Computed values

Crystal  Symmetry  System  Theory  Remark  Electron affinity χ [eV]  experimental value
CdZnSSe (11-20) surface  R3m, no. 160  film thickness 10.0 Å  r²SCAN  -  4.01  -
KSbSe<sub>2</sub> (001) surface  P2/c, no. 13  film thickness 6.3 Å  r²SCAN  -  3.74  -
β-InSe  -  two-dimensional (2D) nanosheet, 2 layers thick  PBE+D4+SOC  -  4.53  InSe (layered, R3m): electron affinity = 4.45 eV (few layers)
InAs  -  thin (110)-oriented layer, approximately 13 Å thick  RPBE  -  4.23  -
BiSbSeTe<sub>2</sub>  R3m, no. 160  two-dimensional (2D) nanosheet, 2 layers thick  DFT-LDA  doubtful  4.74  -
Si2P2S  Cmc21  (010) surface, 12.5 Å film  HSE  -  4.08  -
Sn<sub>4</sub>S<sub>3</sub>Se<sub>5</sub>  Pm, no. 6  two-dimensional (2D) nanosheet, 2 layers thick  r2SCAN+D3(BJ)  doubtful  5.23  -
Ga<sub>6</sub>P<sub>3</sub>Sb<sub>2</sub>As (100) surface  C2, no. 5  film thickness 18.4 Å  GGA-PBEsol  -  4.06  -
ZrSSe  P3m1, no. 156  two-dimensional (2D) nanosheet, 5 layers thick  PBE+D3(BJ)  doubtful  5.34  -
wurtzite GaN  P63mc  (10-10) surface, 11.0 Å film  HSE06@PBE  -  3.71  electron affinity = 4.06 eV ((10-10) face, scanning tunnelling spectroscopy in vacuum)
CdZn<sub>4</sub>S<sub>5</sub> (11-20) surface  R3m, no. 160  film thickness 3.8 Å  GGA-PBEsol  -  3.42  -
AlNbO4  Pnc2  (010) surface, 11.5 Å film  GGA-PBEsol  -  4.27  -